DFT results

Ta5Cr in P-3m1 was studied in BEEF-vdW, where its mean atomic volume equals 17.3 Å^3/atom. Within PBEsol, Nb6MoPd in I4/mmm is found to have a mean atomic volume of 16.8 Å^3/atom. CO2 in Pbcn was studied in rVV10 (remark: doubtful: two programs disagree under rVV10), where its mean atomic volume equals 14.2 Å^3/atom. In experiments on CO2 (Pa-3), the volume is 14.82 Å³/atom (150 K, diffraction). SrPtGa6 in P4/mmm was studied in r2SCAN, where its mean atomic volume equals 19.4 Å^3/atom. Ru2NiCu5 in C2/m (at 10 GPa) was studied in PBEsol, where its mean atomic volume equals 11.5 Å^3/atom. MgSn3 in Pm-3m was studied in MACE-MPA-0 (machine-learned potential), where its mean atomic volume equals 26.0 Å^3/atom. Within r2SCAN, Rb2CoF6 in Fm-3m (-1.2% uniaxial strain along [001]) is found to have a mean atomic volume of 16.9 Å^3/atom. In the lab, unstrained Rb2CoF6 (Fm-3m) shows a volume of 16.82 Å³/atom (diffraction). C6H3Cl2NO2 in P21/m (at 4 GPa) was studied in rVV10, where its mean atomic volume equals 10.5 Å^3/atom. In the lab, C6H3Cl2NO2 (P21/m) at ambient pressure shows a volume of 13.26 Å³/atom (293 K, diffraction).